Computed values

Within HSE, tetragonal Lu₂AsO₂ (I4/mmm) is found to have a formation enthalpy of -2.76 eV/atom. orthorhombic GaSF (Amm2) was studied in r2SCAN+D3(BJ), where its formation enthalpy equals -1.45 eV/atom. Within GGA-PBEsol, VTaSi (I4/mmm) is found to have a formation enthalpy of -0.23 eV/atom. tetragonal Sr₂TaPt₄Si₃ (P4̄m2) was studied in PET-OMat-S (machine-learned potential), where its formation enthalpy equals -0.79 eV/atom. Within MS-PBEl, HgAg4As2 (R-3m) (remark: doubtful: it includes the strain energy of another functional's geometry) is found to have a formation enthalpy of 0.15 eV/atom. orthorhombic Cu₃AsSeS₃ (Ama2) was studied in GGA-PBEsol, where its formation enthalpy equals -0.21 eV/atom. Within r2SCAN+rVV10, weberite-type La₃TaO₇ (remark: doubtful: it includes the strain energy of another functional's geometry) is found to have a formation enthalpy of -3.75 eV/atom. Within GGA-PBEsol, rhombohedral HfZrTaTe₆ (R3) (remark: doubtful: it includes the strain energy of another functional's geometry) is found to have a formation enthalpy of -0.66 eV/atom. trigonal TlMgSbBr₆ (P312) was studied in DFT-LDA (remark: doubtful: it includes the strain energy of another functional's geometry), where its formation enthalpy equals -1.20 eV/atom. Within DFT-LDA, Cu3AuS2 (R32) is found to have a formation enthalpy of -0.11 eV/atom. trigonal Nb₃CrAl₂B₂ (P3m1) was studied in GGA-PBEsol, where its formation enthalpy equals -0.34 eV/atom. Within r²SCAN, CuSnBi2 (I-42d) is found to have a formation enthalpy of 0.20 eV/atom. tetragonal Mn₂Ru₄SiGe (P4/mmm) was studied in GGA-PBEsol, where its formation enthalpy equals -0.36 eV/atom. Within GGA-PBEsol, cubic Ag₂HfSeO₆ (Fm3̄m) (remark: doubtful: two programs disagree under PBEsol) is found to have a formation enthalpy of -1.19 eV/atom. monoclinic Zr₄TiSe₅ (C2/m) was studied in BLYP (remark: doubtful: it includes the strain energy of another functional's geometry), where its formation enthalpy equals -1.09 eV/atom. tetragonal Ca₂MgPt₄Al₃ (P4̄m2) was studied in r²SCAN, where its formation enthalpy equals -1.05 eV/atom. Within r2SCAN+D3(BJ), trigonal W₂HfS₂Se₄ (P3m1) is found to have a formation enthalpy of -0.87 eV/atom. YPdGa (P-62m) was studied in TM (remark: doubtful: it includes the strain energy of another functional's geometry), where its formation enthalpy equals -0.87 eV/atom. Within r²SCAN, hexagonal Y₃Ni₂CuAl₃ (P6̄2m) is found to have a formation enthalpy of -0.57 eV/atom. Li2MgCoN2 (R3m) was studied in PET-OMat-S (machine-learned potential) (remark: not the ground state), where its formation enthalpy equals -0.31 eV/atom. Within r²SCAN, orthorhombic In₂Au₄SbBi (Cccm) (remark: doubtful: it includes the strain energy of another functional's geometry) is found to have a formation enthalpy of -0.10 eV/atom. Lu2ScNbO7 (Cmcm) was studied in MACE-MPA-0 (machine-learned potential), where its formation enthalpy equals -3.37 eV/atom. Within r²SCAN, Cs8SeSTe2 (P2/m) is found to have a formation enthalpy of -1.24 eV/atom. rhombohedral IrCo₂PdGa₄ (R3̄m) was studied in MACE-MPA-0 (machine-learned potential), where its formation enthalpy equals -0.36 eV/atom. monoclinic Au₃In₄ (C2/m) was studied in SevenNet-0 (machine-learned potential), where its formation enthalpy equals -0.24 eV/atom. Within r²SCAN, OsSe2Br12 (C2/m) (remark: doubtful: it includes the strain energy of another functional's geometry) is found to have a formation enthalpy of -0.33 eV/atom. Ta3VC2P2 (P-3m1) was studied in HSE, where its formation enthalpy equals -0.87 eV/atom. Within HSE, HfZr5Se6 (P-62m) is found to have a formation enthalpy of -1.14 eV/atom. Within r²SCAN, LuNbN2 (P63/mmc) is found to have a formation enthalpy of -1.77 eV/atom. monoclinic Pb₇Se₆Te (C2/m) was studied in DFT-LDA (remark: doubtful: it includes the strain energy of another functional's geometry), where its formation enthalpy equals -0.47 eV/atom. In the lab, HfSiO4 (I41/amd) shows a formation enthalpy of -2050 kJ/mol (powder, 298 K, drop solution calorimetry). tetragonal HfSiO₄ (P4̄m2) was studied in r²SCAN, where its formation enthalpy equals -2.90 eV/atom. trigonal CdZn₇O₈ (P3m1) was studied in GGA-PBEsol, where its formation enthalpy equals -1.42 eV/atom.